First-principles data

Within B3PW91, a neutral Cl vacancy in PdFeCl4 [I-4] (supercell of 24 atoms) (remark: doubtful) is found to have a calculated largest gap near E_F of 1.213 eV and a calculated occupied-unoccupied gap of 1.213 eV. Within hybrid DFT (HSE06), Te replacing Ge in scheelite-type ZrGeO4 (1/4 substitution) is found to have a calculated largest gap near E_F of 3.673 eV and a calculated occupied-unoccupied gap of 3.673 eV. Within hybrid DFT (HSE06), wurtz-stannite Ag2CdSiS4 is found to have a calculated largest gap near E_F of 2.207 eV and a calculated occupied-unoccupied gap of 2.207 eV. Experimentally, Ag2CdSiS4 (Pmn21) has a band gap of 2.56 eV (powder, diffuse reflectance). A neutral In vacancy (next to 2 As and 2 P) in In2Ga4PAs5 [Cm] (supercell of 36 atoms) was studied in hybrid DFT (HSE06), where its calculated largest gap near E_F equals 0.996 eV and its calculated occupied-unoccupied gap equals 0.000 eV.